Computed values

When FePt (P4/mmm) is measured, the bulk modulus is 208.1 GPa (293 K, electromagnetic acoustic resonance). FePt (space group No. 8) was studied in r2SCAN, where its fractional change in magnetic moment per fractional change in volume equals 0.53 and its bulk modulus equals 187 GPa.
Within r2SCAN, Fe₅Pt (space group No. 65) is found to have a lightness (L*) of 80, a CIELAB a* of 1, a b* of 5 and a colour coordinate C* (CIELAB) of 5.
PdCuZn₂ (space group No. 123) was studied in r2SCAN, where its absolute value of eQV_zz/h at the copper nucleus equals 16.5 MHz, its maximum copper nuclear quadrupole resonance (NQR) frequency equals 8.24 MHz, its principal EFG component Vzz at the Zn site equals 2.30 ×10²¹ V/m², its EFG asymmetry parameter η at the Zn site equals 0.40, its absolute value of eQV_zz/h at the zinc nucleus equals 6.79 MHz and its maximum zinc nuclear quadrupole resonance (NQR) frequency equals 1.98 MHz.
Within r2SCAN, Nb₂PdPt (space group No. 65) is found to have a density of states at the Fermi level of 0.69 per eV per atom.